First-principles data

PbCaSb4O12 (P-31m), -1% uniaxial strain along [1-100] | PBEsol | lattice constant a: 5.250 Å | lattice constant c: 10.42 Å | density: 6.140 g/cm³ | mean distance to the nearest neighbour: 2.046 Å | shortest distance from Ca to its first shell of neighbours: 2.391 Å | longest distance from Ca to its first shell of neighbours: 2.400 Å
Sr2ZnTeO6 (No. 12) | PBEsol | lattice constant a: 9.679 Å | lattice constant b: 5.592 Å | lattice constant c: 5.665 Å | density: 6.181 g/cm³ | mean distance to the nearest neighbour: 2.058 Å | β of the conventional cell: 125.6 ° [measured: b = 5.62 Å (room-temperature powder XRD, on the paper's own axes)]
IrNiSi2 (No. 25), +2% biaxial strain in the (001) plane | PBEsol | lattice constant a: 2.964 Å | lattice constant b: 3.540 Å | lattice constant c: 4.864 Å | density: 9.993 g/cm³ | mean distance to the nearest neighbour: 2.359 Å | shortest distance from Ni to its first shell of neighbours: 2.297 Å
CoNiSi2 (Pmc21), +3% biaxial strain in the (010) plane | PBE | lattice constant a: 3.221 Å | lattice constant b: 5.681 Å | lattice constant c: 5.404 Å | density: 5.837 g/cm³ | mean distance to the nearest neighbour: 2.299 Å | shortest distance from Si to its first shell of neighbours: 2.288 Å
Li2PbMgP2O8 (No. 147) | PBE | lattice constant a: 5.058 Å | lattice constant c: 7.064 Å | density: 4.619 g/cm³ | mean distance to the nearest neighbour: 1.745 Å | shortest distance from Mg to its first shell of neighbours: 2.121 Å | longest distance from Mg to its first shell of neighbours: 2.121 Å
TaWS2Se2 (No. 156), +2.4% biaxial strain in the (0001) plane | r²SCAN+D3(BJ) | lattice constant a: 3.389 Å | lattice constant c: 12.53 Å | density: 7.817 g/cm³ | mean distance to the nearest neighbour: 2.497 Å | shortest distance from W to its first shell of neighbours: 2.448 Å | longest distance from W to its first shell of neighbours: 2.559 Å
BiSbTe3 (No. 8) | PBE+D3(BJ) | lattice constant a: 15.38 Å | lattice constant b: 4.277 Å | lattice constant c: 9.692 Å | density: 7.451 g/cm³ | mean distance to the nearest neighbour: 2.940 Å | β of the conventional cell: 94.12 °
NbTi3O8 (C2/m), -0.75% biaxial strain in the (001) plane | PBE | lattice constant a: 9.342 Å | lattice constant b: 5.941 Å | lattice constant c: 4.748 Å | density: 4.593 g/cm³ | mean distance to the nearest neighbour: 1.979 Å | shortest distance from Nb to its first shell of neighbours: 1.995 Å